Task: estimate the r2SCAN and HSE06 result for BiSc2IrO8 [Cmmm].
Answer: static relative permittivity 21

Task: estimate the DFT (r2SCAN) result for La3WO6(BO3) [P6_3].
Answer: static relative permittivity 18

Q: What does r2SCAN and r2SCAN+rVV10 give for ordered AlSb0.75As0.25 [P-43m]?
A: The static relative permittivity is 11.

Task: estimate the r2SCAN+U and HSE06 result for BaMo2O3(PO4)(P2O7) [Cc].
Answer: static relative permittivity 11

Q: What does r2SCAN and HSE06 give for AgTiMoO6 [P1]?
A: The static relative permittivity is 24.

Task: estimate the DFT (r2SCAN) result for Mg4P6N12Se [I-43m].
Answer: static relative permittivity 8

Task: estimate the r2SCAN and r2SCAN+rVV10 result for CdSb2 [I4_122].
Answer: static relative permittivity 26

Task: estimate the DFT (r2SCAN) result for scandium tellurate [P321].
Answer: static relative permittivity 15

Q: What does r2SCAN+U and HSE06 give for LiLa4NiO8 [Cmmm]?
A: The static relative permittivity is 35.

Task: estimate the DFT (r2SCAN) result for Sn2GeF6 [P-1].
Answer: static relative permittivity 15

Task: estimate the r2SCAN and r2SCAN+rVV10 result for K3OBr [Pm-3m].
Answer: static relative permittivity 11

Task: estimate the DFT (r2SCAN) result for PtSiSb [Pbca].
Answer: static relative permittivity 34

Q: What does r2SCAN+U and HSE06 give for Ti7O13 [P-1]?
A: The static relative permittivity is 42.

Q: What does DFT (r2SCAN) give for Na5NpO6 [C2/m]?
A: The static relative permittivity is 11.

Q: What does DFT (r2SCAN) give for SrS4O13 [C2/c]?
A: The static relative permittivity is 7.

Task: estimate the DFT (r2SCAN) result for Cs3Mo2O6F3 [P6_3/mmc].
Answer: static relative permittivity 7

Q: What does DFT (r2SCAN) give for BaNdGaO4 [P2_12_12_1]?
A: The static relative permittivity is 18.

Task: estimate the DFT (r2SCAN) result for cubic cadmium peroxide [Pa-3].
Answer: static relative permittivity 9

Task: estimate the r2SCAN+U and HSE06 result for Na2Ni(SeO4)2·2H2O [P-1].
Answer: static relative permittivity 7

Task: estimate the r2SCAN+U and HSE06 result for MnInMoF6 [P-31c].
Answer: static relative permittivity 11

Measurements on CdS (wurtzite, zincblende) find a static permittivity of 8.9 (300 K).
Q: What does r2SCAN and r2SCAN+rVV10 give for cadmium monosulfide [P6_3mc]?
A: The static relative permittivity is 9.

Q: What does r2SCAN and r2SCAN+rVV10 give for MgCdTe2 [Pm]?
A: The static relative permittivity is 8.

In experiments on ZnWO4 (P2/c), the static permittivity is 15 (microwave permittivity).
Q: What does DFT (r2SCAN) give for sanmartinite (zinc tungsten oxide)?
A: The static relative permittivity is 18.

Task: estimate the r2SCAN+U and HSE06 result for SrLaMnSbO6 [Pc].
Answer: static relative permittivity 19

Q: What does DFT (r2SCAN) give for Y3O4Br [Cmcm]?
A: The static relative permittivity is 13.

Task: estimate the r2SCAN+U and HSE06 result for chromium oxytrifluoride [P4_1].
Answer: static relative permittivity 6

Q: What does r2SCAN and r2SCAN+rVV10 give for Mg2In2SeS4 [P-3m1]?
A: The static relative permittivity is 11.

Q: What does DFT (r2SCAN) give for La2YScS6 [P2_1/c]?
A: The static relative permittivity is 20.

Task: estimate the DFT (r2SCAN) result for Cu6TaVS8 [P-4m2].
Answer: static relative permittivity 7

Task: estimate the r2SCAN and r2SCAN+rVV10 result for ordered Cd0.5Zn0.5Te [Cm].
Answer: static relative permittivity 10

Task: estimate the DFT (r2SCAN) result for SrSnV2O8 [C2/c].
Answer: static relative permittivity 9

Q: What does DFT (r2SCAN) give for MgB9N [R-3m]?
A: The static relative permittivity is 15.